DFT results

When hexagonal CoS [P6_3/mmc, No. 194] is calculated with r2SCAN, the reflectance R at λ = 589 nm is 55.93 %, the index of refraction at 589 nm is 3.004, the 589 nm extinction coefficient is 3.352, the index of refraction at 193 nm is 1.703 and the 193 nm extinction coefficient is 1.248.

When orthorhombic Ge4MoW [Cmmm, No. 65] (at 12 GPa) is calculated with WC, the near-Fermi-level density of states (DOS, window half-width ≈ 0.2 eV) is 0.217 states/eV per atom.

When C4H10Se [P21] (at 4 GPa) is calculated with rVV10, the longest Se bond length in the first coordination shell is 1.490 angstrom and the volumetric strain is -17.79 %.

We ran GLLB-SC on monoclinic C7H10O5 [P2_1, No. 4] (at 6 GPa) (remark: doubtful) and found that its orientationally averaged effective hole mass (harmonic average) is 6.459 m_0.

We ran PBEsol on tetragonal AlGa2N4Y [I-4, No. 82] and found that its calculated electronic band gap is 2.01 eV.

When cubic Co7Zr [Fm-3m, No. 225] (on the lattice of ZrIr7) is calculated with PBEsol, the magnetic moment per atom is 1.28 μB/atom.

We ran r²SCAN+rVV10 on monoclinic C14H14I6Sn [Cc, No. 9] and found that its me* is 0.43 m_0.

When tetragonal SSe2TeZn4 [P-4m2, No. 115] is calculated with LDA (remark: doubtful: it includes the strain energy of another functional's geometry), the formation energy is -0.63 eV atom⁻¹.

We ran rVV10 on P4SO6 [P21/c] (at 2 GPa) and found that its lowest optical-branch frequency at the BZ center (negative for an imaginary mode) is 55.78 cm^-1.

When GaBNSb [P3m1] (at 3 GPa) is calculated with r²SCAN+rVV10, the length of lattice vector a is 3.226 angstrom, the cell parameter along the c axis is 19.76 angstrom, the theoretical density is 6.052 g/cm^3, the mean nearest-neighbor separation is 1.982 angstrom, the minimum first-shell coordination distance d_min of Ga is 1.899 angstrom and the longest Ga bond length in the first coordination shell is 3.483 angstrom.

We ran r²SCAN-L on triclinic Mg3Pb2S4Se2Zn [P1, No. 1] (on the lattice of Mg3ZnCd2S4Se2) and found that its orientationally averaged effective hole mass (harmonic average) is 1.004 m_0.

We ran PBE0 on GdNbO4 [I41/a] and found that its magnetic moment per atom is 1.17 μB/atom.

When Y6Si2PTe3 [C2/m] (+3% biaxial strain in the (001) plane) is calculated with r2SCAN, the volume per atom is 28.0 Å³ per atom.

As measured, unstrained CuInTe2 (I-42d) has a volume of 29.33 Å³/atom (diffraction). When CuInTe2 [I-42d] (-1% biaxial strain in the (001) plane) is calculated with PBEsol, the volume per atom is 29.4 Å³ per atom.

We ran r2SCAN on orthorhombic InO3Sb [Pnma, No. 62] (+3.6% shear strain between [010] and [001]) and found that its E_strain is 4.444 meV/atom and its σ_shear is 2.928 GPa.

When TiPdGe [P-62m] (+2.4% uniaxial strain along [0001]) is calculated with optB88-vdW, the near-Fermi-level density of states (DOS, window half-width ≈ 0.2 eV) is 0.601 states/eV per atom.

We ran PBEsol on orthorhombic HgMgSe4Sn2 [Imma, No. 74] (Imma order with 46% unlike pairs) and found that its calculated electronic band gap is 0.00 eV.

When monoclinic Ge3Hf3O18Y4 [Cm, No. 8] is calculated with HSE06 (remark: doubtful), the me* is 0.65 m_0.

We ran r²SCAN+D3(BJ) on Pt3Se4Te2 [Cm] and found that its near-Fermi-level density of states (DOS, window half-width ≈ 0.2 eV) is 0.283 states/eV per atom.

We ran PBEsol on HMnOCl [Cmc21] and found that its largest single-site spin moment (m_max) is 4.422 Bohr magnetons.

When cubic Hf4NiPd7Sn4 [P-43m, No. 215] is calculated with HSE06, the volume per atom is 17.4 Å³ per atom.

We ran PBEsol on orthorhombic Rh2Ta [Cmcm, No. 63] and found that its formation energy is -0.54 eV atom⁻¹.

When rhombohedral FLuS [R-3m, No. 166] (+3.38% shear strain between [0001] and [11-20]) is calculated with r2SCAN, the lowest optical-branch frequency at the BZ center (negative for an imaginary mode) is 43.50 cm^-1, the one-third of the trace of the high-frequency dielectric tensor is 4.601 and the directionally averaged long-wavelength refractive index is 2.145.

We ran PET-OMat-S (machine-learned potential) on hexagonal AgIn3Ni8 [P-6m2, No. 187] and found that its volume per atom is 13.8 Å³ per atom.

When monoclinic Ag5Au2 [C2/m, No. 12] (-2% biaxial strain in the (100) plane) is calculated with r2SCAN, the longest Au bond length in the first coordination shell is 2.956 angstrom and the strain component in the direction normal to (100) is 2.915 %.

When Cd2SeTe [P4/nmm] is calculated with mTASK, the near-Fermi-level density of states (DOS, window half-width ≈ 0.2 eV) is 0.115 states/eV per atom.

When Ba2CaSeO6 [Fm-3m] is calculated with r2SCAN, the volume per atom is 13.8 Å³ per atom.

We ran HSE06 on orthorhombic In2NiPd [Pmm2, No. 25] (remark: doubtful: it includes the strain energy of another functional's geometry) and found that its energy relative to the Pmmm ordering is 1.500 meV/atom.

We ran PET-MAD-S 1.6 (machine-learned potential) on rhombohedral BiKSeTe [R3m, No. 160] and found that its formation energy is -0.83 eV atom⁻¹.

When 21H-CSi (+1.5% biaxial strain in the (0001) plane) is calculated with PBEsol, the E_strain is 8.362 meV/atom and the mean in-plane normal stress in the tension-positive convention is 8.396 GPa.

Experimentally, NiO3Ti (trigonal, R-3) has an ordered moment of 2.2 μB (for Ni, 4.2 K). We ran PBEsol on rhombohedral NiO3Ti [R32, No. 155] (R32 order with 75% unlike pairs) and found that its largest single-site spin moment (m_max) is 1.484 Bohr magnetons and its E − E(R-3 order, 25% unlike pairs) is 25.92 meV/atom.

When GaSe (P63/mmc) is measured, the volume is 24.13 Å³/atom (diffraction). When 3R-GaSe is calculated with r²SCAN+D3(BJ), the volume per atom is 24.5 Å³ per atom.